Simulation summary

Formula; Symmetry; System; measured; Theory; Theoretical band gap [eV]
SnGe3Se2Te2; R3m; -; -; DFT (LDA); 0.5
Bi2GeO5; Cmc21; +3% isotropic strain within the (001) plane; Bi2GeO5 (orthorhombic, Cmc21): optical gap 3.35 eV (powder, nanostructure, from absorption edge near 370 nm, nanosheet microflowers, UV-vis diffuse reflectance); B3PW91; 4.2
Fe (iron); Fm-3m; +3.6% shear, axes [001] and [110]; unstrained Fe (Im-3m): band gap 0 eV (a metal, no gap); r2SCAN-L; 0.0
Pd6PTe2; I4mm; -; -; HSE12; 0.0